Computed values

- trigonal SbI₃: HSE06 hybrid DFT calculated minimum direct band gap 2.64 eV; vs expt.: band gap = 2.3 eV
- PbGeS₃ [P2₁/c, monoclinic]: r2SCAN meta-GGA calculated minimum direct band gap 2.46 eV; vs expt.: PbGeS3 (monoclinic, P21/c): band gap = 2.4 eV
- monoclinic GaAlO₃ [C2/m, monoclinic]: r2SCAN meta-GGA calculated minimum direct band gap 4.07 eV; vs expt.: GaAlO3 (alloy, R-3c): band gap = 6.45 eV (film, XPS energy-loss onset)
- Cd₃Te₂Br₂ [P4̄m2, tetragonal]: HSE06 hybrid DFT calculated minimum direct band gap 1.89 eV
- Na₂SnGeBr₆ [R3, rhombohedral]: HSE06 hybrid DFT calculated minimum direct band gap 3.16 eV
- NaBeF₃ [Cc, monoclinic]: HSE06 hybrid DFT calculated minimum direct band gap 9.62 eV
- SnICl₂ [P1̄, triclinic]: HSE06 hybrid DFT calculated minimum direct band gap 2.67 eV
- Ge₂C [P4₂/ncm, tetragonal]: BEEF-vdW calculated minimum direct band gap 1.08 eV
- AgH₂F₃ [Immm, orthorhombic]: HSE06 hybrid DFT calculated minimum direct band gap 4.40 eV
- AuAlSe₂ [Ibam, orthorhombic]: r2SCAN meta-GGA calculated minimum direct band gap 1.99 eV
- CaLaReH₆ [F4̄3m, cubic]: r2SCANh calculated minimum direct band gap 2.93 eV, ρ 6.07 g/cm^3
- LiTiRhSn [F4̄3m, cubic]: HSE06 hybrid DFT calculated minimum direct band gap 2.08 eV